Calculated properties

- MoPtAgAl (F4̄3m, No. 216): HSE06 hybrid DFT density of states within about 0.2 eV of the Fermi energy 0.363 states/eV per atom, spin polarization near EF 70.77 %, maximum local spin moment 1.534 μB
- brownmillerite Sr2In2O5 (Ima2): r2SCAN meta-GGA lattice constant a 15.89 Å, cell parameter along the b axis 6.079 Å, lattice constant c 5.847 Å, calculated density 5.702 g/cm3, nearest-neighbor distance averaged over all atoms 2.169 Å; vs experiment: a = 15.84, b = 6.049, c = 5.81 Å (diffraction, on the paper's own axes)
- CuAgIrBr₆ (R3, No. 146), under biaxial strain of +2.4% in the (0001) plane, other dimensions fixed: PBEsol+DMFT maximum long-time d-shell magnetic moment in the paramagnetic phase 0.000 μB, largest instantaneous d-electron local moment 0.088 μB, QP mass enhancement 1.000
- SiH2ClI (Pna21): DD-RSH-CAM calculated minimum direct energy gap 7.079 eV
- Sc₂Zr₂Se₃S₃ (Pm, No. 6): DFT-LDA (remark: doubtful) density of states within about 0.2 eV of the Fermi energy 0.290 states/eV per atom
- Hf₂Zr₂SSe₇ (P3m1, No. 156), under biaxial strain of +1.5% in the (0001) plane: HSE06 hybrid DFT calculated minimum direct energy gap 1.833 eV
- Ba₄TiSn₂RuO₁₂ (R3̄m, No. 166): HSEsol calculated band gap 2.18 eV
- LiYbAu₂P₂ (P3̄m1, No. 164), fixed LiYbCu₂P₂ cell: BEEF-vdW (remark: doubtful: differences from other cells or methods may come from unequal k-meshes, smearings or other settings) density of states within about 0.2 eV of the Fermi energy 0.076 states/eV per atom